Crystal & Symmetry & Case & Theory & Remark & Result & expt. \\
\hline
ordered GaTe$_{0.75}$Se$_{0.25}$ & P3m1 & - & PBE+D3 & - & electron effective mass 0.11 m0 & - \\
MnCdO$_{2}$ & P4/mmm & - & PBE & not the ground state & volume per atom 12.6 Å³/atom & - \\
HfSnO4 & Cmmm & - & PBEsol & without LO-TO splitting & highest optical phonon frequency at Γ 762 cm^-1 & - \\
HfZr2SnO8 & Pmm2 & - & PET-OMat-S (machine-learned potential) & - & softest optical mode frequency at q = 0 (negative if unstable) -65.34 cm^-1 & - \\
PbSiC$_{2}$ & P3m1 & P3m1 site ordering, fraction of unlike pairs = 12% & PBEsol & doubtful: it includes the strain energy of another functional's geometry & enthalpy of formation 0.86 eV atom⁻¹ & - \\
As & Cmce & - & LDA & - & volume per atom 21.4 Å³/atom & volume = 22.13 Å³/atom (diffraction) \\
ScHgInC$_{2}$ & P$\bar{4}$m2 & - & PBE & - & softest optical mode frequency at q = 0 (negative if unstable) -74.46 cm^-1 & - \\
A-site-ordered perovskite CaCu$_{3}$Mn$_{4}$O$_{12}$ & - & - & WC & doubtful: it includes the strain energy of another functional's geometry & enthalpy of formation -1.67 eV atom⁻¹ & - \\